First-principles data

Calculations on Hf₃Zr₃SiN₇ in No. 107 with PBE yield a density of states within about 0.4 eV of the Fermi level of 0.308 states/eV per atom. Calculations on cubic BaSnO3 in Pm-3m (started as P4mm) with PBE (remark: doubtful: it includes the strain energy of another functional's geometry) yield a formation energy of -2.11 eV per atom. Calculations on BeMnSeS in No. 25 with SevenNet-l3i5 (machine-learned potential) (remark: not the ground state) yield a formation energy of -0.67 eV per atom. Calculations on the tin platinum sulfide SnPtS₄ in No. 10 (-0.5% (100) biaxial strain) with PBEsol yield a calculated smallest direct gap of 1.075 eV. With PBE, we obtain for a sheet of ReSSe (on the lattice of VSSe) a mean distance to the nearest neighbour of 2.444 Å, a height between the outermost atoms of 3.387 Å and a mean distance from the Re site to its 6 nearest neighbours of 2.490 Å. With PBE, we obtain for Pt₇NiGeSi₇ in No. 6 (+1.2% [010] uniaxial strain) a volume of 15.2 Å³ per atom. Calculations on Ga₃AlB₂N₆ in No. 38 with HSE06@PBE yield a calculated band gap of 3.31 eV. With PBE, we obtain for M'-YTaO4 in P2/c (remark: doubtful: it includes the strain energy of another functional's geometry) a formation energy of -3.26 eV per atom. Measurements on YTaO4 (P2/c) find a formation enthalpy of -2067 kJ/mol (M' monoclinic, powder, 298 K, oxide melt solution calorimetry with literature oxide enthalpies). With PBEsol, we obtain for Mn₃HgSTe₃ in No. 156 (fixed Mg₃HgSTe₃ cell) a calculated band gap of 0.00 eV. With vdW-DF-cx, we obtain for A-type Y₂O₃ in No. 164 an energy relative to the Ia-3 structure of 19.54 meV/atom. Calculations on Zr2CoNiIn in Cmmm (+1.5% biaxial strain in the (001) plane) with PBEsol yield a longest distance from Zr to its first shell of neighbours of 2.723 Å and a strain normal to the (001) plane of -1.551 %. With PBEsol+U, we obtain for R-phase BiFeO₃ (pressure: 15 GPa) (remark: doubtful) a hole mass (harmonic mean over directions) of 1.362 m_e.